cubic TiTaCr4 (F-43m, #216), +1% biaxial strain in the (110) plane
functional: HSE03+SOC
density of states within about 0.2 eV of the Fermi energy: 0.448 states/eV per atom
E_strained − E_unstrained: 2.804 meV/atom
average in-plane stress (tensile positive): 3.417 GPa

tetragonal Ca2LaGaN (P4/mmm, #123)
functional: hybrid DFT (HSE06)
density of states within about 0.2 eV of the Fermi energy: 0.777 states/eV per atom
Voigt–Reuss–Hill shear modulus: 34.95 GPa
Young's modulus E in the Hill approximation: 86.75 GPa
elastic stiffness c11: 88.46 GPa
elastic stiffness c12: 16.33 GPa
elastic stiffness c13: 52.85 GPa

hexagonal RuCo5 (P-62m, #189)
functional: optB88-vdW
remark: doubtful: it includes the strain energy of another functional's geometry
enthalpy of formation: 0.10 eV per atom

Ti2Pd2GeSi (R3m)
functional: B3LYP
incompressibility: 141 GPa

tetragonal BaCdPt2Al (I-4m2, #119), on the lattice of BaCdPt2In
functional: OFR2
density of states within about 0.2 eV of the Fermi energy: 0.475 states/eV per atom

orthorhombic Ga2TaAsO8 (Cmmm, #65)
functional: SevenNet-l3i5 (machine-learned potential)
remark: without LO-TO splitting
ω_max(Γ): 814 1/cm

La3YSe4 (Pm-3m)
functional: PET-OMAD-S (machine-learned potential)
enthalpy of formation: -1.85 eV per atom

orthorhombic Sn2Mo2CGe3 (Pmm2, #25)
functional: DFT (PBEsol)
density of states within about 0.2 eV of the Fermi energy: 0.690 states/eV per atom

hexagonal Sc2Se (P63/mmc, #194)
functional: hybrid DFT (HSE06)
remark: doubtful: it includes the strain energy of another functional's geometry
enthalpy of formation: -1.11 eV per atom

rhombohedral ordered Ta0.8Nb0.2 (R-3m, #166)
functional: hybrid DFT (HSE06)
density of states within about 0.2 eV of the Fermi energy: 1.087 states/eV per atom
Voigt–Reuss–Hill shear modulus: 61.51 GPa
Young's modulus E in the Hill approximation: 167.4 GPa
elastic stiffness c11: 282.3 GPa
elastic stiffness c12: 151.2 GPa
elastic stiffness c13: 162.6 GPa

cubic TiPtCu4 (F-43m, #216)
functional: PET-MAD-S 1.6 (machine-learned potential)
V/N: 12.7 A^3/atom

rhombohedral Cd2InBiO6 (R3, #146)
functional: DFT (PBEsol)
calculated band-gap energy: 0.00 eV

rhombohedral Co2NiGe2 (R3m, #160), +1.6% uniaxial strain along [11-20]
functional: DFT (r2SCAN)
min. optical phonon freq. at Γ (imag. as negative): 127.0 1/cm

monoclinic ordered ZnZr0.5Ti0.5N2 (P2/m, #10)
functional: DFT (PBEsol)
Voigt–Reuss–Hill shear modulus: 60.76 GPa
Young's modulus E in the Hill approximation: 166.5 GPa
maximum zone-centre phonon frequency ω_max of the modelled cell: 662.6 1/cm
Hill-averaged Poisson ratio: 0.370
polycrystalline longitudinal sound velocity: 6.738 km s⁻¹
S-wave velocity of the polycrystalline material: 3.058 km s⁻¹

zinc-blende magnesium selenide (F-43m, #216), -2.4% biaxial strain in the (111) plane
functional: DD-RSH-CAM
calculated smallest valence-to-conduction band gap at the same k-point: 4.299 eV
lab value: unstrained MgSe (zinc blende, F-43m): band gap = 4.05 eV (300 K)

orthorhombic potassium niobate (KNbO3) (Amm2, #38), -2.4% biaxial strain in the (001) plane
functional: MACE-MPA-0 (machine-learned potential)
V/N: 13.3 A^3/atom
lab value: unstrained KNbO3 (Amm2): volume = 12.94 Å³/atom (diffraction)

monoclinic ordered In0.5Ga0.5B2N3 (Cm, #8)
functional: DFT (PBEsol)
remark: doubtful
direction-averaged optical dielectric constant: 5.929
long-wavelength refractive index n∞ averaged over polarisation directions: 2.435

monoclinic silicon (Si) (C2/m, #12), +3% biaxial strain in the (001) plane
functional: DFT (PBEsol)
E_strained − E_unstrained: 17.45 meV/atom
average in-plane stress (tensile positive): 4.339 GPa

V2AlC MAX phase (P63/mmc), +4.5% uniaxial strain along [1-100], other dimensions held
functional: hybrid DFT (HSE06)
remark: without LO-TO splitting
ω_max(Γ): 708 1/cm

cubic Co3Rh (Pm-3m, #221)
functional: DFT (PBEsol)
V/N: 11.4 A^3/atom

tetragonal AgGaI4 (I-4, #82), at 3 GPa
functional: hybrid DFT (HSE06)
calculated band-gap energy: 3.01 eV

HfAlC2 (P4/mmm)
functional: DFT-LDA
min. optical phonon freq. at Γ (imag. as negative): 152.2 1/cm

In2GaAlAsP3 (Cm)
functional: GFN1-xTB (tight binding)
V/N: 23.7 A^3/atom

wurtzite gallium phosphide
functional: BLYP
min. optical phonon freq. at Γ (imag. as negative): 81.12 1/cm